DFT results

compound  space group  case  experiment  functional  remark  result
hexagonal ordered Ge0.75Si0.25  P-6m2  under uniaxial strain of +1% in the [0001] direction  -  DFT (PBEsol)  without LO-TO splitting  highest zone-center phonon 446 cm⁻¹
K2NiF4-type Rb2ZnF4  -  -  -  DFT (PBEsol)  -  calculated band gap 4.4 eV
tetragonal Co2OF2  I4/mmm  -  -  PBE+U  -  lattice constant a 8.213 Å; lattice constant c 5.662 Å
monoclinic ordered Ge1.5Si1.5N4  C2  -  -  DFT (PBEsol)  -  calculated band gap 2.9 eV
cubic Pt2MnGa  Fm-3m  -  -  DFT (r2SCAN)  doubtful: the cell is unstable against strain in DFT  elastic constant C11 139.4 GPa; elastic constant C12 210.3 GPa; elastic constant C44 74.84 GPa
monoclinic YGa2AlN4  Pm  -  -  DFT-LDA  doubtful: it includes the strain energy of another functional's geometry  formation energy -1.3 eV per atom
hexagonal Mn3Pt  P63/mmc  under uniaxial strain of +1.5% in the [1-100] direction  unstrained Mn3Pt (Pm-3m): volume = 14.08 Å³/atom (diffraction)  PET-OMat-S (machine-learned potential)  -  volume 12 Å³ per atom
rhombohedral CuAgBr2  R3m  -  -  GFN1-xTB (tight binding)  -  calculated smallest direct gap 2.131 eV
InGaSSe  R3m  -1.6% biaxial strain in the (0001) plane  -  LDA (VWN)  -  calculated smallest direct gap 0.879 eV
GeSnO3  Pm-3m  -  -  DFT (PBE)  -  volume 13 Å³ per atom
monoclinic Y2HfSiO7  Cm  -  -  DFT (PBE)  -  electron effective mass 0.49 electron masses
tetragonal SrMgOsO4  I4mm  -  -  DFT (PBEsol)  -  formation energy -1.8 eV per atom